First-principles data

KCoMn2O6 (P-1) by r2SCAN+U -> computed minimum direct band gap 1.10 eV
Sc2ZrN3 (P63/mmc) by r2SCAN meta-GGA -> shear elastic modulus 164 GPa, Young modulus 397 GPa
Sr2ThNb2WO12 (C2/c) by r2SCAN meta-GGA -> mass per unit volume 6.39 g/cc, energy above the lowest-energy combination of other phases 28 meV per atom, crystal binding energy relative to isolated atoms 6.78 eV per atom
MnZnAl3Sb3Te2 (R3m) by HSE06 hybrid DFT -> computed bandgap energy 1.59 eV
MnCoZn2 (Immm), (011) slab by r2SCAN meta-GGA -> surface energy per unit area 1.86 J/m²
CsXeF5 (Pnma) by r2SCAN+rVV10 -> ΔEf -1.51 eV per atom
ordered TiGe0.5Si1.5 (C2221) by r2SCAN meta-GGA -> bulk modulus K 141 GPa
Ca3Pd (Pnma) by r2SCAN meta-GGA -> CIELAB lightness 86, CIELAB yellow-blue coordinate b* 14, intermediate principal plasma energy normalized to the largest 0.96, solar-weighted absorptance of a planar surface 32 %, localised surface plasmon Q factor (−ε1/ε2) for 633 nm light 1.34, optical reflectivity at a wavelength of 633 nm 71 %
Cs2MgH2F2 (I4/mmm) by HSE06 hybrid DFT -> volume per atom 19.2 Å3/atom
InTa7O19 (P-6c2) by HSE06 hybrid DFT -> volume per atom 12.2 Å3/atom
InS9 (P-3) by HSEsol -> total magnetic moment per atom 0.00 μ_B/atom
tellurium dioxide (Ima2) by HSE06 hybrid DFT (remark: without LO-TO splitting) -> ω_max(Γ) 823 cm⁻¹; vs measured: TeO2 (alpha-TeO2 tetragonal, P41212): highest zone-centre phonon 784 cm⁻¹ (single crystal, polarized Raman)
ordered Ta1.25Nb0.75O3 (P1), (010) slab by r2SCAN meta-GGA -> surface energy per unit area 1.08 J/m²
vanadyl phosphate (P4/nmm) by r2SCAN meta-GGA -> total magnetic moment per atom 0.00 μ_B/atom
CdBe2Te3 (Cc) by HSE06 hybrid DFT -> computed bandgap energy 2.69 eV
BeGeN2 (P-42c) by r2SCAN meta-GGA -> mass per unit volume 4.95 g/cc, energy above the lowest-energy combination of other phases 6 meV per atom, crystal binding energy relative to isolated atoms 5.07 eV per atom